DFT-r2SCAN gives zircon erbium vanadate (remark: 4f levels left out) a gap slope with pressure of 7.2 meV/GPa, a calculated gap slope with log volume of -1.07 eV, a calculated least direct gap slope with log volume of -1.07 eV and a hydrostatic bulk modulus of 149 GPa. In experiments on it, the bulk modulus is 134 GPa (single crystal, single-crystal XRD in helium). DFT-r2SCAN predicts that tetragonal titanium iron silicide (TiFe4Si3) in P4/mmm, tetragonal has a gap slope with pressure of 1.4 meV/GPa, a calculated gap slope with log volume of -0.37 eV, a calculated least direct gap slope with log volume of -0.42 eV and a hydrostatic bulk modulus of 264 GPa.